crystal & space group & system & functional & remark & result & observed \\
\hline
SnSiSe4 & P2 & - & PBE+D3(BJ) & - & hole effective mass m$_h$* harmonically averaged over directions 0.982 m0 & - \\
TaC & P3m1 & at 4.5 GPa & GGA-PBE & - & density of states within about 0.2 eV of the Fermi energy 0.456 states/eV per atom & - \\
MgPdO$_2$ & Pmna, No. 53 & - & GGA-PBE & - & crystal density 5.451 g/cm³; ⟨d$_{NN}$⟩ 2.026 Å; lattice constant a 5.403 Å; unit-cell parameter b 4.180 Å; c 4.390 Å; mean bond length between the Mg site and its 4 nearest neighbours 2.022 Å & - \\
Mn$_2$PtZn & P4mm, No. 99 & - & MACE-MPA-0 (machine-learned potential) & not the ground state; doubtful: it relaxed to a cell whose proportions differ from the given one's by over 8% & mean atomic volume 13.5 A^3/atom & - \\
In$_5$ScN$_6$ & R3, No. 146 & - & SevenNet-l3i5 (machine-learned potential) & - & lowest Γ-point phonon frequency excluding acoustic modes (imaginary reported as negative) 84.46 cm^-1 & - \\
Ni$_3$Fe & R$\bar{3}$m, No. 166 & - & GGA-PBEsol & - & mean atomic volume 10.6 A^3/atom & Ni3Fe (Pm-3m): volume 11.14 Å³/atom (diffraction) \\
half-Heusler yttrium palladium bismuthide & - & - & r²SCAN & - & Voigt-Reuss-Hill Poisson ratio ν$_{VRH}$ 0.292; longitudinal sound velocity v$_l$ (polycrystalline) 3.977 km s⁻¹; isotropic aggregate V$_S$ 2.155 km s⁻¹; θ$_D$ from the mean sound velocity 245.1 K & - \\
SnGeO4 & P21/c & +2% biaxial strain in the (001) plane & GGA-PBE & - & theoretical energy band gap 0.60 eV & - \\
Ga$_4$Se$_3$S & P3m1, No. 156 & biaxial ε$_∥$ = -1%, (0001) plane & DFT-LDA & - & theoretical energy band gap 0.92 eV & - \\
LaPd3Se4 & Pm-3n & -0.75% biaxial strain in the (110) plane & GGA-PBE & - & mean atomic volume 22.5 A^3/atom & - \\
InGaSb$_2$ & Pmmn, No. 59 & P = 6 GPa & GGA-PBEsol & - & mean atomic volume 23.3 A^3/atom & - \\
barium monosulfide & Fm$\bar{3}$m, No. 225 & using the PbS cell parameters & HSE & - & theoretical energy band gap 2.44 eV & unstrained BaS (phase not stated): band gap 3.81 eV (2 K, indirect, X-Γ) \\